HfGeO4 (Cmmm)
functional: PET-OMAD-S (machine-learned potential)
volume: 10.9 Å³ per atom
measured: HfGeO4 (I41/a): volume = 10.34 Å³/atom (diffraction)

In4PAs2Sb (Pmm2)
functional: GFN1-xTB (tight binding)
volume: 29.0 Å³ per atom

orthorhombic tridymite (SiO2) (C222_1)
functional: MACE-MPA-0 (machine-learned potential)
volume: 15.8 Å³ per atom
measured: volume = 15.08 Å³/atom (diffraction)

cubic AgPb3 (Fm-3m)
functional: SevenNet-l3i5 (machine-learned potential)
volume: 28.4 Å³ per atom

orthorhombic RbAsO2 (Pbcm)
functional: DFT (PBEsol)
volume: 19.7 Å³ per atom
measured: volume = 19.13 Å³/atom (diffraction)

orthorhombic SnSiO4 (Cmmm)
functional: DFT (PBE)
volume: 10.2 Å³ per atom

rhombohedral Sr2NI (R-3m)
functional: DFT (PBEsol)
volume: 26.0 Å³ per atom
measured: volume = 26.83 Å³/atom (diffraction)

cubic Si5C3 (P-43m)
functional: optB88-vdW
volume: 13.1 Å³ per atom

In2CS (P3m1)
functional: MACE-MPA-0 (machine-learned potential)
volume: 21.0 Å³ per atom

monoclinic Ta2Mo2C3 (Cm)
functional: r2SCAN meta-GGA
volume: 11.8 Å³ per atom

MnP-type PtGe (Pnma)
functional: MACE-MPA-0 (machine-learned potential)
volume: 16.8 Å³ per atom
measured: volume = 16.08 Å³/atom (diffraction)

tetragonal Ba2TiSnO6 (P4/mmm)
functional: r2SCAN meta-GGA
volume: 13.5 Å³ per atom

monoclinic HfTaTiVSi8 (Cm)
functional: DFT (PBEsol)
volume: 14.3 Å³ per atom

rhombohedral TlLiIBr (R3m)
functional: r2SCAN meta-GGA
volume: 31.5 Å³ per atom

tetragonal NiCuAl2 (P4/mmm)
functional: DFT (PBE)
volume: 12.7 Å³ per atom

monoclinic MgZnCdO3 (Cm)
functional: r2SCAN+D3(BJ)
volume: 13.0 Å³ per atom